DFT results

When Cu3Au-type Ir3Nb (lattice fixed to that of HfIr3) is calculated with PBE (remark: without LO-TO splitting), the top optical phonon is 148 cm⁻¹.
We ran PBEsol on rock-salt CaS [Fm-3m] (at 4 GPa) (remark: without LO-TO splitting) and found that its top optical phonon is 260 cm⁻¹. As measured, CaS (Fm-3m) at ambient pressure has a highest zone-centre phonon of 232 cm⁻¹ (infrared spectroscopy).
We ran PBEsol on AuIn2 [Fm-3m] (remark: without LO-TO splitting) and found that its top optical phonon is 120 cm⁻¹.
We ran PBEsol on CaCu5-type Cu5La [P6/mmm, #191] (remark: without LO-TO splitting) and found that its top optical phonon is 248 cm⁻¹.
When Ca2AsBr [R-3m] is calculated with PBEsol+D3 (remark: without LO-TO splitting), the top optical phonon is 248 cm⁻¹.
We ran PBEsol on nickeline (NiAs) [P63/mmc, #194] (remark: without LO-TO splitting) and found that its top optical phonon is 299 cm⁻¹.
When hexagonal NbB2 (at 2 gigapascals) is calculated with PET-OMAD-S (machine-learned potential) (remark: without LO-TO splitting), the top optical phonon is 772 cm⁻¹.
When CdLuGe [P63mc, #186] is calculated with MACE-MPA-0 (machine-learned potential) (remark: doubtful: it relaxed to a cell whose proportions differ from the given one's by over 8%; without LO-TO splitting), the top optical phonon is 198 cm⁻¹.
When InB3N4 [P-43m, #215] is calculated with MACE-MPA-0 (machine-learned potential) (remark: without LO-TO splitting), the top optical phonon is 1005 cm⁻¹.
When BiAgBa [P63/mmc, #194] is calculated with PBEsol (remark: without LO-TO splitting), the top optical phonon is 130 cm⁻¹.
We ran PET-MAD-S 1.6 (machine-learned potential) on TiIr2W [P4/mmm, #123] (remark: without LO-TO splitting) and found that its top optical phonon is 270 cm⁻¹.
When anatase (TiO2) (at 3 gigapascals) is calculated with PBEsol (remark: without LO-TO splitting), the top optical phonon is 632 cm⁻¹. In experiments on TiO2 (anatase, I41/amd) at ambient pressure, the highest zone-centre phonon is 639 cm⁻¹ (powder, Raman).
When ordered In0.75Ga0.25Sb [P-43m, #215] is calculated with LDA (remark: without LO-TO splitting), the top optical phonon is 198 cm⁻¹.
When delafossite AlCuO2 [R-3m, #166] (under biaxial strain of -2% in the (0001) plane) is calculated with PBEsol (remark: without LO-TO splitting), the top optical phonon is 766 cm⁻¹. Measurements on unstrained AlCuO2 (delafossite, R-3m) find a highest zone-centre phonon of 767 cm⁻¹ (powder, Raman spectroscopy).
We ran PBEsol on ferroelectric NaNO2 (under biaxial strain of -1% in the (010) plane) (remark: without LO-TO splitting) and found that its top optical phonon is 1345 cm⁻¹. When unstrained NaNO2 (Imm2) is measured, the highest zone-centre phonon is 1327 cm⁻¹ (powder, Raman).
When CaF2-type CoSi2 (at 20 gigapascals) is calculated with GFN1-xTB (tight binding) (remark: without LO-TO splitting), the top optical phonon is 424 cm⁻¹.
When NaCl-type YSe is calculated with PBEsol (remark: without LO-TO splitting), the top optical phonon is 213 cm⁻¹.
We ran PBEsol on Al2GaScN4 [P-42m, #111] (remark: without LO-TO splitting) and found that its top optical phonon is 699 cm⁻¹.
We ran MACE-MPA-0 (machine-learned potential) on Be [P63/mmc, #194] (remark: without LO-TO splitting) and found that its top optical phonon is 681 cm⁻¹.
When rock salt SrSe is calculated with PBEsol (remark: without LO-TO splitting), the top optical phonon is 137 cm⁻¹. In experiments on it, the zone-centre TO phonon is 141 cm⁻¹.
We ran GFN1-xTB (tight binding) on Ti3NbN4 [P4/mmm, #123] (remark: without LO-TO splitting) and found that its top optical phonon is 458 cm⁻¹.
We ran PET-OMAD-S (machine-learned potential) on Cd2MgS3 [P3m1, #156] (remark: without LO-TO splitting) and found that its top optical phonon is 352 cm⁻¹.
We ran PBEsol on Li2ZrN2 [P-3m1] (+1% uniaxial strain along [11-20]) (remark: without LO-TO splitting) and found that its top optical phonon is 624 cm⁻¹.
We ran PBE on zinc-blende BeS [F-43m] (+1.5% uniaxial strain along [111]) (remark: without LO-TO splitting) and found that its top optical phonon is 556 cm⁻¹.
When Ni3Ti2S2 [R-3m] is calculated with r²SCAN (remark: without LO-TO splitting), the top optical phonon is 395 cm⁻¹.
When rock-salt HgS [Fm-3m] is calculated with PBEsol (remark: without LO-TO splitting), the top optical phonon is 147 cm⁻¹. When HgS (P3121) is measured, the highest zone-centre phonon is 342 cm⁻¹ (Raman and infrared spectroscopy).
We ran PBEsol on ZnSe (under biaxial strain of +1% in the (111) plane) (remark: without LO-TO splitting) and found that its top optical phonon is 209 cm⁻¹. Experimentally, unstrained ZnSe (zinc blende, F-43m) has a highest zone-centre phonon of 205 cm⁻¹ (powder, 300 K, Raman scattering).
We ran PET-OMAD-S (machine-learned potential) on diamond cubic Si [Fd-3m] (at 8 GPa) (remark: without LO-TO splitting) and found that its top optical phonon is 548 cm⁻¹. In experiments on Si (Fd-3m) at ambient pressure, the highest zone-centre phonon is 520.9 cm⁻¹ (Raman).
We ran PBEsol on Nb2W2C3 [I4/mmm] (remark: without LO-TO splitting) and found that its top optical phonon is 722 cm⁻¹.
When Mo3RuN4 [P-6m2, #187] is calculated with MACE-MPA-0 (machine-learned potential) (remark: without LO-TO splitting), the top optical phonon is 588 cm⁻¹.
When rock salt ScSe [Fm-3m, #225] is calculated with PBEsol (remark: without LO-TO splitting), the top optical phonon is 246 cm⁻¹.
When InCu2Au [P-3m1, #164] is calculated with PBEsol (remark: without LO-TO splitting), the top optical phonon is 215 cm⁻¹.